First-principles data

Al5As4Sb (space group Imm2) was studied in GFN1-xTB (tight binding) (remark: without LO-TO splitting), where its highest zone-center phonon equals 369 cm-1.
Pb5SnTe6 (space group C2/m) was studied in SCAN+rVV10, where its hole mass (harmonic mean over directions) equals 0.086 m_e.
Au3Pd2 (space group I4/mmm) was studied in DFT (LDA) (remark: doubtful), where its density of states within about 0.2 eV of the Fermi level equals 0.491 states/eV per atom.
Within rVV10, Hf2Zr3In (space group P4/mmm) is found to have a density of states within about 0.2 eV of the Fermi level of 1.272 states/eV per atom.
Within DFT-HSE06, W2CSi (space group Pmm2) is found to have a transverse speed of sound in a polycrystal of 3.029 km/s and an elastic Debye temperature of 429.2 K.
Within DFT-r2SCAN, Ag2CuAl9 (space group P-3m1) (remark: doubtful) is found to have a density of states within about 0.4 eV of the Fermi level of 0.304 states/eV per atom.
Within MACE-MPA-0 (machine-learned potential), HfTiLi2 (space group P4mm) (remark: without LO-TO splitting) is found to have a highest zone-center phonon of 310 cm-1.
WV2S2Se4 (space group Cm) was studied in rVV10, where its formation energy equals -0.70 eV/atom.
Within DFT-HSE06, YSeO (space group Cmce) (keeping the YSO lattice) is found to have a computed band gap of 0.87 eV.
Within WC, ScMnNi4 (space group F-43m) is found to have a density of states within about 0.2 eV of the Fermi level of 0.848 states/eV per atom, a spin polarisation near the Fermi level of -50.24 % and a largest spin moment on one atom of 3.741 μB.
Zr2Fe2Al (space group Immm) was studied in HSE12 (remark: without LO-TO splitting), where its highest zone-center phonon equals 330 cm-1.
Within TPSS, ScCoH6 (space group R-3m) is found to have a formation energy of -0.19 eV/atom.
KNaAu2Se2 (space group Amm2) was studied in DFT-HSE06, where its lowest optical phonon at the zone centre (negative if imaginary) equals 26.14 cm⁻¹.
Within DFT-HSE06, TaVIr6Al4 (space group I4/mmm) (+2.4% uniaxial strain along [001]) is found to have a volume of 13.9 Å³/atom.
Within DFT-HSE06, dicalcium cuprate (space group Immm) ([100] axis strained uniaxially by -2%) is found to have a volume of 12.3 Å³/atom. When unstrained Ca2CuO3 (Immm) is measured, the volume is 12.56 Å³/atom (diffraction).
Within DFT-r2SCAN, GeSi7 (space group P-4m2) ([001] axis strained uniaxially by -4.5%) is found to have a mean transverse strain of 1.308 %.
Within DFT (LDA), BaSrPtGe (space group R3m) is found to have a density of states within about 0.2 eV of the Fermi level of 0.627 states/eV per atom and a mean Fermi velocity of 2.818 10⁵ m/s.
iron platinum (space group Pmma) was studied in DFT-HSE06, where its magnetic moment equals 0.00 μB/atom. In experiments on FePt (L1_0, P4/mmm), the saturation moment per atom is 1.7 μB (approximate value, magnetometry).
Within PET-OMAD-S (machine-learned potential), Cd3Zn2STe4 (space group Imm2) is found to have a bulk modulus of 46 GPa.
Within DFT-HSE06, BaGaPO (space group P3m1) is found to have a computed band gap of 2.43 eV.
Within WC, V2AuCu (space group P4mm) is found to have a density of states within about 0.2 eV of the Fermi level of 1.244 states/eV per atom and a mean Fermi velocity of 2.281 10⁵ m/s.
LiSb3O4Cl2 (space group Amm2) was studied in DFT-PBEsol, where its hole mass (harmonic mean over directions) equals 0.834 m_e, its shear modulus (Hill average) equals 27.06 GPa, its Young's modulus (Hill average) equals 69.84 GPa, its Poisson's ratio (Hill average) equals 0.291 and its longitudinal speed of sound in a polycrystal equals 4.194 km/s.
diamond-cubic Ge (space group Fd-3m) was studied in MS-PBEl, where its volume equals 23.1 Å³/atom. In the lab, it shows a volume of 22.64 Å³/atom (298 K, diffraction).
magnesium orthogermanate (space group Fd-3m) ([001] axis strained uniaxially by +1.5%) was studied in DFT-HSE06, where its computed band gap equals 5.20 eV. Experiment gives Mg2GeO4 (spinel, Fd-3m) an optical gap of 5.1 eV (film, spectroscopic ellipsometry).